Q: What does LDA give for zincblende zinc(II) selenide?
A: The computed band gap is 1.2 eV.
Measurements on it find a band gap of 2.7 eV (zincblende, 298 K).

Task: estimate the PBE result for Y2Ga3N5 [I4/mmm].
Answer: computed band gap 0.5 eV

Q: What does HSE06@PBE give for ordered Ga0.75In0.25N [P3m1, no. 156]?
A: The computed band gap is 1.8 eV.
Experiment gives Ga0.75In0.25N (alloy, wurtzite, P63mc) a band gap of 2.71 eV (film, spectroscopic ellipsometry).

Task: estimate the HSE06@PBE result for gallium(III) antimonide-I (uniaxial strain ε = -0.8% along [001]).
Answer: computed band gap 0.9 eV
Experimentally, unstrained GaSb (zinc-blende, F-43m) has a band gap of 0.68 eV (direct).